Simulation summary

According to Boltzmann equation in r²SCAN, cubic Gd3AlO in Pm-3m, no. 221 (remark: without scattering by electrons or spins; metallic, and in good metals electrons carry most of the heat; the lattice part leaves out scattering by electrons, so may be too high) has a κ_L,max/κ_L,min at 300 K (r2SCAN, BTE) of 1.00, a smallest principal value of the lattice thermal conductivity tensor at 300 K from the Boltzmann transport equation with r²SCAN of 7.31 W/mK and an average κ_L at 300 K (BTE, r2SCAN) of 7.31 W/mK.

According to DD-r²SCANH with spin-orbit coupling, tetragonal NbO(AsO4) in P4/n, no. 85 has an E_g^dir − E_g (DD-r2SCANH) of 0.22 eV.

At the r2SCAN meta-GGA level, CsGaS2-mC16 in C2/c, no. 15 shows an optical dielectric constant calculated with r2SCAN of 3.45.

At the Boltzmann equation in r²SCAN+U level, rhombohedral Mo2O3 (dimolybdenum trioxide) in R-3c, no. 167 shows a mean phonon Γ/ω (r2SCAN+U, 300 K) of 0.8 %.

According to HSE06+D3, wurtzite-stannite Cu2CdSiSe4 has a calculated direct band gap of 1.75 eV, a calculated density of 5.59 g/cm^3 and an E_compound − E_competing phases of -23 meV atom⁻¹.

According to r2SCAN meta-GGA, the (0001) surface of LiTi3N2 in P63/mmc has a γ_surf of 1.07 J/m^2.

Measurements on LiGaTe2 (I-42d) find a band gap of 2.41 eV and a band gap of 2.31 eV (chalcopyrite). At the HSE06 hybrid DFT level, chalcopyrite lithium gallium ditelluride shows a calculated direct band gap of 2.56 eV and a calculated E_gap with SO coupling of 2.21 eV.

According to r2SCAN meta-GGA, cubic MgHf3N4 in Pm-3m, no. 221 has a lowest plasma energy E_p over electric-field directions of 6.70 eV, an intermediate principal plasma energy normalized to the largest of 1, a flat-surface solar absorptance of 31 %, a luminous transmittance in daylight (10 nm film) of 69 %, a −ε′/ε″ (633 nm) of 0.92 and a R at 633 nm of 52 %.

At the r²SCAN+U level, olivine-type CaMnSiO4 shows a rigidity modulus of 50 GPa and a Young modulus of 130 GPa.

According to r²SCAN, from the optical spectrum, hexagonal La3MgBi5 in P6_3/mcm, no. 193 has a Drude plasma frequency of 2.74 eV.

Experimentally, BaSnO3 (Pm-3m) has a band gap of 3.1 eV (perovskite). At the HSE06 hybrid DFT level, cubic barium metastannate shows a calculated band-gap energy of 2.64 eV.

According to isotropic Eliashberg theory in r²SCAN, orthorhombic Nb8Fe in Fmmm, no. 69 has a r2SCAN-based isotropic Migdal–Eliashberg critical temperature corrected for spin-orbit interaction where applicable of 5.0 K.

Measurements on Fe (Im-3m) find a saturation moment per atom of 2.2 μB (bcc). At the r2SCAN meta-GGA level, α-elemental iron shows a magnetic moment per atom of 2.65 μB per atom.

At the DFT (PBEsol) level, kesterite-type Cu2ZnSiTe4 (temperature: 300, grain: 50) shows a κ_L in the highest-conductivity direction (BTE, PBEsol, 300 K) of 9.23 W/mK, a κ_l,avg (300 K, isotopically pure, BTE, PBEsol) of 9.07 W/mK, a 4ph share of the total scattering rate of heat-carrying phonons in a PBEsol phonon BTE calculation at 300 K of 16.6 %, a phonon mean free path at 50% cumulative lattice thermal conductivity at 300 K (BTE, PBEsol) of 145.8 nm, a κ_lat (a axis, 300 K, PBEsol BTE) of 9.23 W/mK and a b-axis lattice thermal conductivity κ_lat at 300 K (PBEsol, phonon BTE) of 9.23 W/mK.

According to r²SCAN+U, triclinic CuMgP2O7 in P-1, no. 2 has a ΔH_f of -2.40 eV per atom.

According to r2SCAN meta-GGA, Ca2RuIrO6 in C2/m has a magnetic moment per atom of 0.00 μB per atom.

According to r²SCAN+U, monoclinic MgTa2O6 (magnesium ditantalate) in Pc, no. 7 has a ΔH_f of -3.18 eV per atom.

At the r2SCAN meta-GGA level, orthorhombic La2Rh4In3 in Cmce, no. 64 shows a calculated density of 9.25 g/cm^3, an E_compound − E_competing phases of -21 meV atom⁻¹, a cohesive energy (E_coh) of 4.82 eV per atom and a DOS at the Fermi level of 0.42 per eV per atom.

According to DD-r²SCANH with spin-orbit coupling, rhombohedral Ca3MoO6 in R-3, no. 148 has a calculated band-gap energy of 5.01 eV.

According to r²SCAN+rVV10, Ta2NbTe6 in C2/m (no spin) has a calculated band-gap energy of 0.00 eV.

According to r2SCAN meta-GGA, TaNi4Al3 in Im-3m has an orientationally averaged coefficient of linear thermal expansion α_L at 300 K from fully quasiharmonic r²SCAN calculations of 12.6 ppm/K and a fraction of the positive contribution to thermal expansion canceled by modes with negative Grüneisen parameters at 300 K (r2SCAN) of 0.00 %.

At the r²SCAN+rVV10, from the Fermi surface level, orthorhombic Ca4GaSi3 in Pmm2, no. 25 shows a mean plasma frequency of 2.48 eV.

At the r²SCAN, of the electrons alone, at long wavelengths level, Na2HgI4 in I-42m shows a Δn of 0.128 and an index of refraction of 1.888.

According to r²SCAN+rVV10, orthorhombic La3AlSi2 in Pnma, no. 62 has a calculated density of 5.17 g/cm^3, an E_compound − E_competing phases of 30 meV atom⁻¹, a cohesive energy (E_coh) of 5.04 eV per atom and a DOS at the Fermi level of 0.56 per eV per atom.